{"formula": "AgS8Ta4", "sg": "Pm", "xc": "r2SCAN+rVV10", "degree of current spin polarization (negative when minority-spin dominated) [%]": 0.0, "√⟨v_F²⟩ [10⁵ m/s]": 3.05, "ω_p,min over all directions [eV]": 0.44, "electron mean free path–resistivity product λρ_0 [10⁻¹⁶ Ω m²]": 32.7, "(ρλ)_min (best transport axis) [10⁻¹⁶ Ω m²]": 15.3, "highest ρλ among the transport axes [10⁻¹⁶ Ω m²]": 691.9}
{"formula": "La2Th", "sg": "I4/mmm", "xc": "DFT (PBEsol)", "ω_ln [meV]": 8.1, "intrinsic London penetration depth [nm]": 52, "superconducting coherence length in the clean limit [nm]": 160, "Fermi-surface variation of the superconducting energy gap Δ [%]": 25, "product λ⟨ω²⟩ of EPC constant and mean square phonon frequency [meV²]": 56}
{"formula": "W2NiB2", "sg": "Immm", "xc": "r2SCAN meta-GGA", "√⟨v_F²⟩ [10⁵ m/s]": 3.89}
{"formula": "F3LiRa", "sg": "P4/nmm", "xc": "HSE06 hybrid DFT", "low-frequency dielectric constant": 16.1}
{"formula": "AlI2Br", "sg": "C2/m", "xc": "r2SCAN+D4", "crystallographic density D_x [g/cm^3]": 3.65}
{"formula": "Li7Tl", "sg": "Fm-3m", "xc": "linear response in r2SCAN", "λ_e-ph": 0.51}
{"formula": "Cu2NiZn", "sg": "P4/mmm", "case": "element: Ni", "xc": "r2SCAN, with a core hole", "site-averaged nickel 2p3/2 XPS binding energy calculated with a core hole [eV]": 852.12, "span of 2p3/2 XPS binding energies over all nickel sites [eV]": 0.00}
{"formula": "F3MnNa", "sg": "R3c", "xc": "a switching path (energies and Berry phases in r2SCAN+U)", "intrinsic ferroelectric switching field E_sw [MV/cm]": 13.9}
{"formula": "YB3O6", "sg": "P1", "xc": "r2SCAN meta-GGA", "low-frequency dielectric constant": 6.4}
{"formula": "I3Zr", "sg": "P63/mcm", "experiment": "volume 37.78 Å³/atom (diffraction)", "xc": "r2SCAN+D4", "volume [Å³ per atom]": 39.2}
{"formula": "CV2Zn", "sg": "R-3m", "xc": "phonons alone in r2SCAN, at 300 K", "r2SCAN electron mean free path at room temperature [nm]": 5.5}
{"formula": "IrPTh", "sg": "P3m1", "xc": "DFT (PBEsol)", "magnetic moment [μB/atom]": 0.00}
{"formula": "BaCu2Se4Sn", "sg": "Ama2", "xc": "r2SCAN meta-GGA", "E_form [eV per atom]": -0.88}
{"formula": "K2Au3", "sg": "Immm", "xc": "r2SCAN meta-GGA", "degree of current spin polarization (negative when minority-spin dominated) [%]": 0.0, "ω_p,min over all directions [eV]": 2.45, "ω_p (maximum over directions) [eV]": 5.00, "electron mean free path–resistivity product λρ_0 [10⁻¹⁶ Ω m²]": 27.5, "(ρλ)_min (best transport axis) [10⁻¹⁶ Ω m²]": 21.2, "highest ρλ among the transport axes [10⁻¹⁶ Ω m²]": 59.9}
{"formula": "Mg6IrAl2", "sg": "P-62m", "xc": "r2SCAN meta-GGA", "E_form [eV per atom]": -0.14}
{"formula": "Ruddlesden-Popper Ba2PbO4", "sg": "I4/mmm", "xc": "HSE06 hybrid DFT", "calculated minimum vertical gap between the valence and conduction bands [eV]": 3.15}